First-principles data

compound; space group; case; method; remark; result; experiment
AlInO₃; R32; -; PBEsol; -; V/N 11 Å^3/atom; -
ordered Mg₀.₅Zn₀.₅S₀.₅Se₀.₅; R3m; -; PBEsol; -; "ρ 3.699 g cm⁻³; average nearest-neighbor distance ⟨dNN⟩ 2.384 Å; cell length a 3.996 Å; lattice constant c 19.54 Å; mean distance between the magnesium site and the 4 closest atoms 2.472 Å"; -
ordered TaW₀.₅Mo₀.₅Se₄; P3m1; -; PBE; -; density of states within about 0.4 eV of the Fermi energy 0.348 states/eV per atom; -
Sb2Se2Te; -; sheet, +1.5% biaxial strain in its plane; PBEsol; -; "average nearest-neighbor distance ⟨dNN⟩ 2.906 Å; thickness t measured between outermost atomic centres 6.824 Å; shortest Sb–neighbor distance in the first coordination shell 2.806 Å; largest Sb–ligand distance in the first coordination shell 2.995 Å"; -
ordered Ge₀.₂₅Si₀.₇₅O₂; Fmm2; at 6 GPa; PBEsol; doubtful; directional harmonic mean hole mass ⟨1/mh*⟩⁻¹ 2.082 m0; -
L12 NiPt₃; -; -; PBEsol; "not the ground state; doubtful"; magnetic moment 0.3 μB per atom; -
Al₂CaHfO₆; P4/mmm; -; MS2; doubtful: it includes the strain energy of another functional's geometry; E_form -3.0 eV atom⁻¹; -
cubic perovskite LaO₃Ti; -; +1.2% biaxial strain in the (001) plane; WC; -; V/N 12 Å^3/atom; unstrained LaO3Ti (Pm-3m): volume 12.05 Å³/atom (diffraction)
IrMoO5; Amm2; +1.5% biaxial strain in the (001) plane; PBE; doubtful; E_strain 9.331 meV per atom; -
zinc-blende ClCu; F-43m; +3% uniaxial strain along [110]; GW (G0W0 from PBE); -; calculated smallest direct gap 1.413 eV; unstrained ClCu (sphalerite, F-43m): band gap 3.4 eV (4.2 K, direct)
HfSi₄TaTi₂; Pmmm; at 16 GPa; PET-OMat-S (machine-learned potential); -; V/N 14 Å^3/atom; -
CoCu₂Ni₃Sn₂; Pm; +0.8% biaxial strain in the (010) plane; PBEsol; -; magnetic moment 0.1 μB per atom; -
Al₂LaLuO₆; I-42m; -; AM05; -; V/N 10 Å^3/atom; -
ordered Cd₀.₅Zn₀.₅WO₄; P2; +1.5% shear strain between [001] and [010]; HSE06@PBE; -; calculated smallest direct gap 4.768 eV; -
H4CaMgO4; C2/m; -; PBE+D3(BJ); -; calculated E_gap 4.1 eV; -
Ag4AsBr; R-3m; -; MS2; -; density of states within about 0.2 eV of the Fermi energy 0.158 states/eV per atom; -
L10 AlTi; -; -; LDA; -; E_form -0.5 eV atom⁻¹; formation enthalpy -72.7 kJ/mol
As₅In₆N; P31m; -; PBEsol; -; V/N 26 Å^3/atom; -
GeO₆Si₂; C222; at 10 GPa; rigid-ion Morse (force field); -; V/N 14 Å^3/atom; -
hcp Ru; -; -; r2SCAN; -; V/N 14 Å^3/atom; volume 13.55 Å³/atom (diffraction)
I₂O₆Zn; P2₁; +1.5% biaxial strain in the (001) plane; AM05; doubtful: it relaxed to a cell whose proportions differ from the given one's by over 8%; "E_strain 1.473 meV per atom; mean in-plane stress σ∥ (positive = tensile) 1.032 GPa"; -
NiAl; C2/m; +2% biaxial strain in the (010) plane; PBEsol; -; V/N 12 Å^3/atom; unstrained NiAl (Pm-3m): volume 11.96 Å³/atom (diffraction)
ordered ZnS₀.₂₅Se₀.₅Te₀.₂₅; Pmm2; -1% uniaxial strain along [100]; MACE-MPA-0 (machine-learned potential); -; "E_strain 0.486 meV per atom; uniaxial stress σ (positive in tension) -0.654 GPa"; -
ordered SnS₀.₂₅Se₀.₇₅; Pm; -; LDA; -; calculated smallest direct gap 0.862 eV; SnS0.25Se0.75 (alloy, Pnma): band gap 0.99 eV (77 K)
AsSbSe2Te; -; sheet; r2SCAN+D4; -; ionization potential (IP) 5.4 eV; -
S₄SnZr; -; 2D sheet, +2.4% uniaxial strain in its plane, at right angles to a shortest lattice vector; rev-vdW-DF2; doubtful: the gap is so narrow that the bands may be crossed or inverted; calculated E_gap 0.1 eV; -
Sn4C3Ge; P3m1; -3.6% biaxial strain in the (11-20) plane; LDA; -; V/N 17 Å^3/atom; -
GeS₂; P4₂/nmc; -; r2SCAN; -; calculated E_gap 1.5 eV; GeS2 (phase not stated): band gap 3.4 eV
Cl₂K₅PS₄; Amm2; -; PET-MAD-S 1.6 (machine-learned potential); -; E_form -1.5 eV atom⁻¹; -
Pd3Ag3Sn2; Pmm2; -; PET-OMat-S (machine-learned potential); -; softest optical mode frequency at q = 0 (negative if unstable) 51.70 cm⁻¹; -
AlNbO₄; P-4m2; -; r2SCAN; -; calculated E_gap 2.6 eV; -
Ag₃Cu₃GeSn; Pmm2; -; PBEsol; -; "ρ 9.476 g cm⁻³; average nearest-neighbor distance ⟨dNN⟩ 2.677 Å; cell length a 4.391 Å; unit-cell parameter b 5.877 Å; lattice constant c 4.791 Å; mean distance between the germanium site and the 12 closest atoms 2.741 Å"; -